Calculations on Li2Pt4ZnAl (space group No. 123) with r²SCAN yield a volume of 13 Å³ per atom.
With r²SCAN, we obtain for Lu2Ni14As3 (space group R-3m) a volume of 12 Å³ per atom.
Calculations on CaGa2O4 (space group No. 227) with r2SCAN+rVV10 yield a volume of 12 Å³ per atom. In the lab, CaGa2O4 (P21/c) shows a volume of 13.29 Å³/atom (diffraction).
Calculations on ordered Ba0.5Sr0.5BiO3 (space group No. 146) with HSE yield a volume of 16 Å³ per atom.
With GGA-PBE, we obtain for Ca2HfGeO6 (space group No. 14) a volume of 12 Å³ per atom.
With r²SCAN, we obtain for NaYMn2O6 (space group R32) a volume of 10 Å³ per atom.
Calculations on Nb2W7In (space group No. 123) (no spin) with r²SCAN yield a volume of 17 Å³ per atom.
With r²SCAN, we obtain for ScRhO3 (space group R-3) (no spin) a volume of 11 Å³ per atom.
Calculations on Fe6PdInN2 (space group No. 225) with r²SCAN yield a volume of 12 Å³ per atom.
With HSEsol, we obtain for RbAuSe2 (space group P4/mbm) a volume of 29 Å³ per atom.
With r²SCAN, we obtain for ordered RbGa0.5Al0.5H2 (space group No. 51) a volume of 21 Å³ per atom.
Calculations on MgZnSb (space group No. 164) with HSE yield a volume of 27 Å³ per atom.
With r2SCAN+U, we obtain for CrRuF7 (space group No. 4) a volume of 13 Å³ per atom.
Calculations on FeVO3 (space group No. 148) with r2SCAN+U yield a volume of 10 Å³ per atom.
With r²SCAN, we obtain for orthorhombic CuTe a volume of 24 Å³ per atom. Experiment gives it a volume of 22.45 Å³/atom (diffraction).
With r2SCAN+rVV10, we obtain for AgBiTe2 (space group P3m1) (no spin) a volume of 32 Å³ per atom. Measurements on AgBiTe2 (P-3m1) find a volume of 29.89 Å³/atom (diffraction).